Formula, Space group, observed, Functional, Volume [Å³/atom]
CuSe2O5, C2/c, "volume = 13.97 Å³/atom (292 K, diffraction)", r2SCAN meta-GGA, 14.2
Ba2CeO4, Imma, -, r2SCAN meta-GGA, 20.9
Rb2PtS2, Immm, volume = 26.33 Å³/atom (diffraction), r2SCAN meta-GGA, 26.4
Na2Ga2O(BO3)2, Ama2, -, HSE06 hybrid DFT, 12.1
RhBO3, R-3c, -, r²SCAN+rVV10, 8.9
Ba2CuSnO5, P4/mmm, -, r²SCAN+rVV10, 14.6
CsNbO3, Pbcm, CsNbO3 (P21/c): volume = 18.67 Å³/atom (diffraction), r2SCAN meta-GGA, 21.0
LuIrSe3, R-3, -, r2SCAN meta-GGA, 22.6